Simulation summary

Formula & Space group & Case & Method & Remark & Result & experimental value \\
\hline
Mo2 Se6 Ti1 & P$\bar{3}$1m & in the unit cell of Zr$_{2}$TiSe$_{6}$ & r2SCAN+rVV10 & - & net magnetic moment μ 0.4 μB per atom & - \\
TiMo3W2PtIr & Pm & - & PBEsol & - & atomic volume 15 Å^3/atom & - \\
Sc6MgZnO2 & Fm-3m & +0.8% biaxial strain in the (110) plane & HSEsol & - & atomic volume 17 Å^3/atom & - \\
C1 Ge3 Sn6 & R3m & - & PET-OMAD-S (machine-learned potential) & - & atomic volume 27 Å^3/atom & - \\
Ta$_{2}$GaC MAX phase & P6$_{3}$/mmc & uniaxial [1$\bar{1}$00] strain of +2.25%, laterally clamped & PBEsol & - & mean density of states in a window of roughly ±0.2 eV centred on E$_{F}$ 0.397 states/eV per atom; strain energy E$_{s}$ 7.183 meV/atom; σ (uniaxial, tension positive) 7.353 GPa & - \\
Mn1 Rh6 Ta1 & P4/mmm & - & r2SCAN & - & atomic volume 14 Å^3/atom & - \\
SrRuO3 & Imma & - & HSE06 & - & theoretical energy gap 0.0 eV & SrRuO3 (Pnma): band gap = 0 eV (a metal, no gap) \\
C2 Ga1 Ge1 Mo4 & P$\bar{6}$m2 & -4.5% axial strain in the [0001] direction & r2SCAN & - & lattice constant a 3.168 Å; c lattice constant 12.16 Å; mass density 8.644 g/cm^3; average nearest-neighbour interatomic distance 2.262 Å; shortest Ge–X distance (X in the first shell) 2.638 Å; d$_{max}$ from Ge to its first coordination shell 2.638 Å & - \\
Fe2 Mn3 Ni1 & P3m1 & - & WC & - & mean density of states in a window of roughly ±0.2 eV centred on E$_{F}$ 1.576 states/eV per atom; spin polarization around the Fermi energy -4.13 %; maximum spin magnetic moment on a single atom 2.898 μ_B & - \\
Cr5 Nb6 Ni1 & Immm & - & HSE06 & - & mean density of states in a window of roughly ±0.4 eV centred on E$_{F}$ 0.620 states/eV per atom & - \\
ScAuNiGa & P63mc & - & r2SCAN & - & E$_{form}$ -0.7 eV per atom & - \\
anticotunnite Mg$_{2}$Ge & - & - & PBEsol & - & mean density of states in a window of roughly ±0.4 eV centred on E$_{F}$ 0.219 states/eV per atom; total-energy difference E − E_Fm$\bar{3}$m 42.33 meV/atom & - \\
Au8Ag3 & C2/m & +3% biaxial strain in the (001) plane, other dimensions held & PET-MAD-S 1.6 (machine-learned potential) & - & strain energy E$_{s}$ 22.60 meV/atom; average in-plane stress (tensile positive) 6.308 GPa & - \\
NaLa2TlSe4 & P2/m & - & PBE0 & - & theoretical smallest direct gap 3.099 eV & - \\
C19H15NO6S4 & P-1 & at 0.5 GPa & r2SCAN+D3(BJ) & doubtful: the cell isn't fully relaxed; without LO-TO splitting & maximum zone-center phonon frequency (no LO-TO splitting) 3211 cm^-1 & - \\
Co4PdCu & P-6 & +1.6% uniaxial strain along [11-20] & r2SCAN & - & mean density of states in a window of roughly ±0.2 eV centred on E$_{F}$ 0.734 states/eV per atom; spin polarization around the Fermi energy -62.35 %; maximum spin magnetic moment on a single atom 1.961 μ_B & - \\